crystal  space group  case  method  remark  result  measured
KInCl4  I41/a  -  PET-MAD-S 1.6 (machine-learned potential)  -  heat of formation -1.71 eV atom⁻¹  -
BaSrPH  P63mc  -  mBJ  doubtful  harmonic average of the effective mass of holes over crystal directions 2.570 m_0  -
η-trimanganese dinitride  -  -1.5% isotropic strain within the (001) plane  r²SCAN+rVV10  -  near-Fermi-level density of states (DOS, window half-width ≈ 0.4 eV) 0.349 states/eV per atom; maximum atom-resolved spin moment 3.402 Bohr magnetons; strain energy Es 4.642 meV atom⁻¹; mean in-plane stress (negative in compression) -4.469 GPa  unstrained Mn3N2 (I4/mmm): ordered moment = 3.4 μB (for Mn, 11 K, neutron powder diffraction)
FeAu  P4/nmm  -  hybrid DFT (HSE06)  -  near-Fermi-level density of states (DOS, window half-width ≈ 0.2 eV) 0.386 states/eV per atom; spin polarization near EF -40.09 %; maximum atom-resolved spin moment 3.338 Bohr magnetons  FeAu (P4/mmm): ordered moment = 2.5 μB (film, for Fe)